Simulation summary

formula & space group & case & functional & volume per atom [Å³/atom] & expt. \\
\hline
trigonal GaAlP$_2$ & #156 & at a pressure of 4 GPa & SCAN & 20 & - \\
trigonal magnesium germanium nitride (MgGeN$_2$) & #156 & - & PET-MAD-S 1.6 (machine-learned potential) & 12 & - \\
cubic lithium zinc phosphide (LiZnP) & #216 & at a pressure of 6 GPa & DFT-LDA & 14 & LiZnP (F-43m) at ambient pressure: volume 16.08 Å³/atom (diffraction) \\
tetragonal CdZnSe$_2$ & #115 & - & Stillinger-Weber (force field) & 25 & - \\